Calculated properties

Task: estimate the r2SCAN meta-GGA result for monoclinic Mg2HgIn2Bi (Pm).
Answer: electronic density of states near the Fermi level (within about 0.4 eV) 0.378 states/eV per atom

Task: estimate the PBE+D3(BJ) result for monoclinic VPtSe4 (C2/m) ((100) in-plane biaxial strain of -2.4%).
Answer: volume per atom 20 Å^3/atom

Q: What does DFT (PBE) give for rhombohedral CuCoOSe (R3m) (in the PdCoOSe lattice)?
A: The computed direct band gap is 0.382 eV.

Task: estimate the GFN1-xTB (tight binding) result for HfTi3O8 (C2/m) (+1.5% uniaxial strain along [001]) (remark: doubtful).
Answer: average electron effective mass 1.31 m₀

Task: estimate the HSE06@PBE result for rhombohedral Li8PbO6 (octalithium plumbate) (R-3) ((11-20) in-plane biaxial strain of -2%).
Answer: computed direct band gap 4.348 eV

Q: What does DFT (PBEsol) give for orthorhombic RuRhCo2Al4 (Pmm2) (-0.8% [010] uniaxial strain)?
A: The electronic density of states near the Fermi level (within about 0.4 eV) is 0.393 states/eV per atom, the energy relative to the unstrained structure is 0.839 meV/atom and the σ (uniaxial, tension positive) is -2.564 GPa.

Q: What does HSEsol give for tetragonal CaTiO3 (calcium titanium trioxide) (P4mm)?
A: The computed E_gap is 3.8 eV.
As measured, CaTiO3 (orthorhombic perovskite, Pnma) has a band gap of 3.5 eV.

Q: What does r2SCAN meta-GGA give for Cu6SnGe (Pmm2)?
A: The volume per atom is 13 Å^3/atom.

Q: What does TPSS give for VNbMo2 (P2/m) (on the lattice of TaNbMo2)?
A: The electronic density of states near the Fermi level (within about 0.2 eV) is 0.816 states/eV per atom and the ⟨vF⟩ is 4.788 10⁵ m/s.

Task: estimate the DFT (PBEsol) result for W2Mo2Ge3Si5 (Pm).
Answer: lattice constant a 4.585 angstrom, lattice parameter b 4.578 angstrom, cell parameter along the c axis 7.935 angstrom, density 9.152 g cm⁻³, mean nearest-neighbor separation 2.597 angstrom and β (conventional cell) 90.14 degrees

Q: What does DFT (PBE) give for monoclinic AgBiO2 (P21/m) (remark: doubtful: it includes the strain energy of another functional's geometry)?
A: The relative energy E_rel (reference: P4mm structure) is -235.9 meV/atom.

Task: estimate the r2SCAN meta-GGA result for trigonal In5AlN6 (P31m).
Answer: volume per atom 15 Å^3/atom